Simulation summary

Task: estimate the DFT (r2SCAN) result for Magnéli phase O15V8 (uniaxial [010] strain of +0.75%).
Answer: maximum first-shell V–neighbour separation r_max 2.147 Å and mean strain normal to the load axis -0.164 %

Q: What does hybrid DFT (HSE06) give for rocksalt NY (uniaxial [001] strain of +1.5%)?
A: The calculated density is 5.825 g/cc, the average distance from each atom to its closest neighbor is 2.433 Å, the minimum first-shell distance around N is 2.433 Å, the maximum first-shell N–neighbour separation r_max is 2.477 Å and the mean strain normal to the load axis is -0.308 %.
Experiment gives unstrained NY (cubic, Fm-3m) a density of 5.87 g/cm³.

Q: What does DFT (r2SCAN) give for CaLa2Se3 (P-3m1, no. 164)?
A: The formation enthalpy is -2.27 eV atom⁻¹.

Task: estimate the PET-OMAD-S (machine-learned potential) result for AlAs2Ga2N (P-3m1, no. 164).
Answer: lowest q = 0 optical phonon frequency ν_opt (minus sign if imaginary) -134.3 cm-1

Q: What does MACE-MPA-0 (machine-learned potential) give for NbSi8W3 (Cmmm, no. 65)?
A: The average volume per atom is 13.7 Å³ per atom.

Q: What does vdW-DF2 give for FeHfHg4 (F-43m, no. 216)?
A: The density of electronic states g(E) within roughly 0.2 eV on either side of the Fermi level is 0.590 states/eV per atom, the near-E_F spin polarization is -0.05 % and the largest on-site spin moment is 2.753 Bohr magnetons.

Q: What does r²SCAN+D3(BJ) give for S2W (P-6m2, no. 187) (pressure: 1.5 GPa)?
A: The hole effective mass m_h* harmonically averaged over directions is 0.808 mₑ.
Measurements on S2W (single-layer 2H, P63/mmc) find a hole mass of 0.45 m_e (monolayer, doped, 85 K, ARPES).

Task: estimate the DFT (PBEsol) result for V2Cu3Pd3 (Fmmm).
Answer: polycrystalline P-wave velocity 5.264 km/s, v_t (polycrystal) 2.579 km/s and Debye temperature from elastic wave velocities 363.9 K